First-principles data

In the lab, PdNiGe (PbFCl type, P4/nmm) shows a density of 9.74 g/cm³ (X-ray density, X-ray diffraction). When PdNiGe (space group P6̄2m) is calculated with DFT-PBE, the mass density is 9.540 g cm⁻³, the average nearest-neighbor distance is 2.451 Å, the lattice parameter a is 6.336 Å, the cell parameter along the c axis is 3.571 Å and the average of the 4 shortest interatomic distances from the Ni site is 2.403 Å.

When TiTaAg2 (space group P2/m) is calculated with DFT-PBE, the enthalpy of formation is 0.23 eV per atom.

We ran DFT-r2SCAN on Zr₅HfN₆ (space group C2/m) ((010) in-plane biaxial strain of +1.5%) and found that its volume is 12.2 Å³ per atom.

When ordered W₀.₅Mo₀.₅Te₂ (space group Cc) is calculated with DFT-PBE (remark: doubtful: it includes the strain energy of another functional's geometry), the enthalpy of formation is -0.18 eV per atom.

We ran Tersoff (force field) on GeSi₁₁ (space group Pmm2) (remark: without LO-TO splitting) and found that its highest Γ-point phonon frequency is 533 cm-1.

We ran DFT-PBE on Co2CuAl (space group P4/mmm) and found that its magnetic moment is 0.31 Bohr magnetons per atom.

We ran DFT-PBEsol on ordered Cs₀.₅K₀.₅Cl (space group R3̄m) ((0001) in-plane biaxial strain of -0.5%) and found that its total energy per atom referenced to zero strain is 0.141 meV atom⁻¹ and its ⟨σ_∥⟩ (tension positive) is -0.104 GPa.

Experimentally, CaCl2 (Pnnm) has a volume of 28.09 Å³/atom (diffraction). When orthorhombic CaCl2 (space group Pnnm) is calculated with DFT-PBEsol (remark: doubtful: the cell may not be fully relaxed), the volume is 27.6 Å³ per atom.

In experiments on unstrained BaSnO3 (cubic perovskite, Pm-3m), the smallest direct gap is 3.5 eV (approximate). We ran DFT-PBE on cubic BaSnO3 (space group Pm-3m) (+0.5% uniaxial strain along [111]) and found that its calculated E_g^dir is 1.331 eV.

We ran DFT-r2SCAN on AlGaIn₃P₅ (space group R3m) and found that its conduction-band effective mass is 0.13 m₀.

When ordered Sc₀.₅Al₀.₅N (space group P3m1) (external pressure of 3 GPa) is calculated with LAK, the calculated bandgap is 3.84 eV.

When Zr₃La₂Na₂O₁₀ (space group I4/mmm) (external pressure of 2 GPa) is calculated with DFT-PBEsol, the lattice parameter a is 4.011 Å, the cell parameter along the c axis is 29.98 Å, the mass density is 5.215 g cm⁻³, the average nearest-neighbor distance is 2.094 Å and the mean first-shell distance ⟨R⟩ for the Zr site is 2.035 Å.

We ran optB88-vdW on HfZr₂SiO₈ (space group Cmmm) (lattice fixed to that of Zr₂TiSiO₈) and found that its hole effective mass (harmonic mean over directions) is 2.087 m₀.

When NbZrHfN₃ (space group P3̄m1) ((0001) in-plane biaxial strain of +3%) is calculated with DFT-PBEsol, the lattice parameter a is 3.263 Å, the cell parameter along the c axis is 15.06 Å, the mass density is 9.675 g cm⁻³, the average nearest-neighbor distance is 2.247 Å, the minimum first-shell distance around N is 2.231 Å and the longest N bond length in the first coordination shell is 2.310 Å.

When a 2D form of SnVSe₄ (lattice fixed to that of TaSnSe₄) is calculated with DFT-PBE, the WF is 5.51 eV.

We ran DFT-PBE on Zr₂SrBaO₆ (space group Amm2) (remark: doubtful: it includes the strain energy of another functional's geometry) and found that its enthalpy of formation is -3.26 eV per atom.